DFT results

Compound  Space group  System  Method  Remark  Result  measured
K2Ni3MnF12  R-3m, no. 166  -  PBE+U  -  largest local spin magnetic moment μ_spin 3.080 Bohr magnetons  -
CsCl-type MnRh  -  (001) biaxial strain, ε = +1%  MACE-MPA-0 (machine-learned potential)  -  volume per atom 14.3 Å^3/atom  unstrained MnRh (Pm-3m): volume = 14.20 Å³/atom (diffraction)
CaPbGe2O6  P4/mmm  -  MACE-MPA-0 (machine-learned potential)  -  lowest optical-branch frequency at the BZ center (negative for an imaginary mode) -104.7 cm^-1  -
PtRu2GaAl2  Cmmm, no. 65  7.5 GPa  PET-OMat-S (machine-learned potential)  -  volume per atom 13.4 Å^3/atom  -
antifluorite Mg2Sn  -  cell parameters taken from Mg2Pb  DFT-PBEsol  -  K0 37 GPa  unstrained Mg2Sn (Fm-3m): bulk modulus = 41.3 GPa (single crystal, from measured single-crystal elastic constants)
CdGeN2  P3m1, no. 156  (0001) biaxial strain, ε = +2%  DFT (LDA)  -  D(E) averaged from about 0.2 eV below to about 0.2 eV above EF 0.135 states/eV per atom; E(ε) − E(0) 7.322 meV atom⁻¹; average in-plane stress (σxx + σyy)/2 (tensile > 0) 4.337 GPa  -
Ba2CaNb3O9  Cmmm, no. 65  uniaxial strain ε = +2% along [100]  DFT-PBE  -  D(E) averaged from about 0.4 eV below to about 0.4 eV above EF 0.237 states/eV per atom  -
In2GaAl2P5  R3m, no. 160  uniaxial strain ε = +1.2% along [1-100]  DFT-r2SCAN  without LO-TO splitting  highest Γ-point phonon frequency 459 cm^-1  -
Ga2AlPAs2  I-4m2, no. 119  -  DFT-PBE  -  harmonic mean of the directional hole effective masses 0.157 m_e  -
CoGe  Pm-3m, no. 221  -  DFT-PBE  -  net spin moment 0.38 μB/atom  -
WMoS4  -  sheet, +1.5% uniaxial strain in its plane, at right angles to a shortest lattice vector, other dimensions held  GFN1-xTB (tight binding)  -  E(ε) − E(0) 2.592 meV atom⁻¹; in-plane uniaxial stress (+ tensile, − compressive) 1.701 N/m  -
MnGa2Se4  I-42m  -  DFT-PBE  -  volume per atom 25.5 Å^3/atom  MnGa2Se4 (I-4): volume = 24.76 Å³/atom (diffraction)
TiSiO4  P-3m1, no. 164  -  MACE-MPA-0 (machine-learned potential)  -  K0 110 GPa  -
β-quartz SiO2  -  -  DFT-PBEsol  -  volume per atom 13.8 Å^3/atom  volume = 13.23 Å³/atom (diffraction)
Sn2GeSiO8  P2/m, no. 10  (001) biaxial strain, ε = +4.5%  MACE-MPA-0 (machine-learned potential)  -  E(ε) − E(0) 40.16 meV atom⁻¹; average in-plane stress (σxx + σyy)/2 (tensile > 0) 13.07 GPa  -
TiW  Pm-3m, no. 221  -  DFT-PBE  -  D_calc 11.98 g/cm3; average nearest-neighbor distance 2.752 Å; a-axis length 3.178 Å; average Ti-site bond length (8 nearest neighbors) 2.752 Å  -
ilmenite-type LiTaO3  -  -  DFT-PBEsol  -  calculated band gap 4.35 eV  LiTaO3 (R3c): band gap = 4.7 eV
ordered SnS1.25Se0.75  Pm, no. 6  Pm site ordering, fraction of unlike pairs = 46%  PBE+D3(BJ)  -  ΔE relative to the Pm ordered structure (50% unlike pairs) 0.743 meV atom⁻¹  -
NiAgCu  I4mm, no. 107  3 GPa  DFT-PBEsol  -  volume per atom 12.5 Å^3/atom  -
inverse perovskite Sc3AlC  -  -  SevenNet-l3i5 (machine-learned potential)  -  lowest optical-branch frequency at the BZ center (negative for an imaginary mode) 170.4 cm^-1  -
MgZn5O6  P31m  -2.25% biaxial strain in the (0001) plane  DFT-PBE  -  CBM effective mass 0.19 m_e  -
Hf2TeSeS2  -  2D form, in-plane εxx = εyy = +1%  HSE06@PBE  -  calculated minimum vertical band gap 1.653 eV  -
CuPt-ordered GaAlAs2  R3m  at 0.5 GPa  DFT-r2SCAN  -  volume per atom 22.7 Å^3/atom  -
ordered GaP0.5As0.5  P3m1, no. 156  cell parameters taken from In2PAs  DFT-PBE  without LO-TO splitting  highest Γ-point phonon frequency 252 cm^-1  -
Nb3HfO8  Imm2, no. 44  -  r²SCAN+rVV10  -  D(E) averaged from about 0.4 eV below to about 0.4 eV above EF 0.255 states/eV per atom; energy per atom referenced to the Cmmm atomic arrangement -49.35 meV atom⁻¹  -
BaPbSn2O6  I-42m, no. 121  (001) biaxial strain, ε = +1.5%  DFT-PBE  doubtful  harmonic mean of the directional hole effective masses 1.532 m_e  -
VTaNbC3  P3m1  -  DFT-PBEsol  -  volume per atom 10.3 Å^3/atom  -
WVO4  P2/m, no. 10  -  DFT-HSE06  -  calculated band gap 0.00 eV  -
Co2AuCu3Sn6  P312  +3.6% uniaxial strain along [11-20], other dimensions held  MACE-MPA-0 (machine-learned potential)  -  E(ε) − E(0) 8.745 meV atom⁻¹; applied uniaxial stress (σ > 0 for tension) 3.908 GPa  -
2H-SnS2  P-3m1  +2.4% biaxial strain in the (0001) plane  TASK  -  calculated minimum vertical band gap 2.129 eV  unstrained SnS2 (CdI2 type (C6), P-3m1): smallest direct gap = 2.88 eV (direct transition, optical absorption)
Sc2InAlO6  R3, no. 146  -  GW (G0W0@PBE)  -  calculated minimum vertical band gap 5.449 eV  -
CaCl2-type CaBr2  Pnnm  +2.4% biaxial strain in the (100) plane  MACE-MPA-0 (machine-learned potential)  doubtful  E(ε) − E(0) 3.497 meV atom⁻¹; average in-plane stress (σxx + σyy)/2 (tensile > 0) 0.665 GPa  -